Experimentally, O4PV (Cmcm) has an ordered moment of 0.8 μB (for V, at 2 K, by neutron diffraction, on a powder). DFT (PBEsol) predicts that CrVO4-type O₄PV (90° spin-spiral state) has an average DOS within approximately ±0.4 eV of the Fermi level of 0.455 states/eV per atom, a largest single-site spin moment (m_max) of 1.832 μB and an energy with respect to the calculation started from parallel spins of -6.351 meV per V atom.
DFT (LDA) predicts that monoclinic Ge₂Mg₅OSr (space group Cm) (with the lattice vectors of SrMg₅Sn₂O) has a computed band gap of 0.0 eV.
EAM (force field) predicts that Fe3Pt12Al (space group P4/mmm) has a V/N of 14 Å^3/atom.
DFT (LDA) predicts that trigonal S₂SeTeZn₄ (space group P3m1) has a computed minimum direct band gap of 0.354 eV.
DFT (PBEsol) predicts that monoclinic CdCs₄H₂Sb₂Zn (space group Pm) (uniaxial strain ∥ [001]: +1%) has a computed band gap of 1.2 eV.
MACE-MPA-0 (machine-learned potential) gives tetragonal CdPb₃Se₄ (space group I4/mmm) a frequency of the lowest Γ-point optical mode (negative values denote imaginary frequencies) of -33.84 1/cm.
DFT (PBEsol) predicts that FeCl2F6 (space group R-3) (at 4.5 GPa) has a net magnetic moment μ of 0.2 μB per atom.
optB88-vdW predicts that C6H10Cl4N4Pt (space group P-1) (at 1.5 GPa) has a conduction-band effective mass of 2.37 m₀.